Calculated properties

DSH run on orthorhombic lanthanum gallate finished: calculated band gap E_g = 6.65 eV; vs experiment: band gap = 4.4 eV
r2SCAN run on wurtzite gallium arsenide, biaxially strained by +3% in the (112̄0) plane finished: lowest zone-center optical phonon frequency (negative if imaginary) = 63.72 1/cm
DD-r2SCANH run on Cs₂BaCa₂Se₄ (space group #12) finished: calculated band gap E_g = 3.91 eV
PET-OMat-S (machine-learned potential) run on ordered MgS₀.₂Se₀.₈ (space group #71), uniaxially strained by +1.2% along [010] finished: orientation-averaged phonon thermal conductivity at 300 K = 4.076 W/m-K, average lattice thermal conductivity of the isotopically pure crystal at 300 K = 4.112 W/m-K
r2SCAN run on In5PAs2Sb2 (space group C2/m), +4.5% shear strain between [001] and [010] finished: lowest zone-center optical phonon frequency (negative if imaginary) = 29.49 1/cm
r2SCAN run on Hg4S2SeTe (space group I-4) finished: volume = 29.1 Å3/atom
HSE06 run on Cd₂TlPN₄ (space group #31) finished: formation enthalpy = 0.15 eV atom⁻¹
PBEsol run on Sc₂ZnAg (space group #225) finished: calculated band gap E_g = 0.00 eV
vdW-DF2 run on HfAu₃S₄ (space group #215) finished: B_0 = 24 GPa
MACE-MPA-0 (machine-learned potential) run on W₃Mo₆Mn₂Cr (space group #44) finished: speed of sound (shear waves, polycrystal) = 3.046 km/s, Debye temperature from elastic constants = 413.2 K
r2SCAN run on ordered Ga₀.₅Al₀.₅P (space group #115), P = 4.5 GPa finished: lowest zone-center optical phonon frequency (negative if imaginary) = 120.2 1/cm, orientation-averaged phonon thermal conductivity at 300 K = 62.46 W/m-K, lattice thermal conductivity κ_⊥ (normal to c) at 300 K = 66.54 W/m-K, c-axis κ_lat at 300 K = 54.31 W/m-K, average lattice thermal conductivity of the isotopically pure crystal at 300 K = 64.15 W/m-K
HSE06 run on RbCdIrBr4Cl2 (space group C2), +3.6% biaxial strain in the (100) plane finished: calculated smallest direct gap = 3.330 eV
vdW-DF3-opt1 run on matlockite (PbFCl) finished: formation enthalpy = -1.99 eV atom⁻¹; vs experiment: formation enthalpy = -534.7 kJ/mol (298 K)
r2SCAN run on ordered Mg₀.₄Cd₀.₆Se (space group #119), biaxially strained by +1% in the (001) plane finished: calculated band gap E_g = 1.80 eV
revTPSS run on Mo2PtAu (space group Cmmm) finished: density of states within about 0.2 eV of the Fermi energy = 0.886 states/eV per atom, Fermi-surface average of v_F = 3.764 10⁵ m/s
PBEsol run on SnF₃ (space group #225) (remark: without LO-TO splitting) finished: highest-frequency Γ mode without LO–TO splitting = 534 1/cm
revTPSS run on BaPbF₂Br₂ (space group #99) finished: CBM effective mass = 0.40 m_0
WC run on ordered AlP₀.₂₅As₀.₇₅ (space group #156) finished: calculated band gap E_g = 1.63 eV
GW (G₀W₀@PBEsol) run on RbK₃Zn₂As₂H₂ (space group #6), uniaxially strained by -1.2% along [001] finished: calculated smallest direct gap = 2.684 eV
LDA run on BaSrCu₂Ga₂ (space group #164) finished: volume = 23.3 Å3/atom
LDA run on Fr₆H₂BrCl₃ (space group #8) finished: calculated smallest direct gap = 2.341 eV
LDA run on Mg2MnHf3Ir6 (space group Immm) finished: magnetization M = 0.40 μB per atom
HSE06 run on MgVO₃ (space group #63) finished: distance from vanadium to the furthest atom in its first coordination sphere = 1.633 angstrom
PET-OMat-S+D3(BJ) (machine-learned potential) run on Sr₅MgN₂Sb₂ (space group #139) finished: VRH shear modulus G = 43.40 GPa, polycrystalline Young's modulus (Hill) = 102.0 GPa, largest normal-mode wavenumber at the simulation cell's Brillouin-zone center = 432.8 1/cm, Poisson's ratio (Voigt–Reuss–Hill average) = 0.175, longitudinal wave velocity of the polycrystalline aggregate = 4.780 km/s, speed of sound (shear waves, polycrystal) = 3.001 km/s
PBEsol run on TiRhGe (space group #194) finished: B_0 = 192 GPa
PBEsol run on CsRbIn₂I₄ (space group #5) finished: volume = 46.5 Å3/atom
SevenNet-0 (machine-learned potential) run on PbCrF6 (space group R-3), on the lattice of PbMoF6 (remark: without LO-TO splitting) finished: highest-frequency Γ mode without LO–TO splitting = 416 1/cm
r2SCAN run on La₄Ti₂MgZnN₂ (space group #139) finished: magnetization M = 0.32 μB per atom
MACE-MPA-0 (machine-learned potential) run on BaTl₂As₂ (space group #166) finished: volume = 32.8 Å3/atom
r2SCAN run on La₆Zn₄AlSn (space group #139) finished: density of states within about 0.4 eV of the Fermi energy = 0.805 states/eV per atom
r2SCAN run on In₃PAsBi (space group #44) finished: D_calc = 5.971 g cm⁻³, mean nearest-neighbour (NN) spacing = 2.671 angstrom, a = 4.418 angstrom, b lattice parameter = 4.419 angstrom, lattice constant c = 18.78 angstrom, mean bond length between the Bi site and its 4 nearest neighbours = 2.854 angstrom
SevenNet-l3i5 (machine-learned potential) run on Ti4NiZn (space group P4/mmm) finished: volume = 15.5 Å3/atom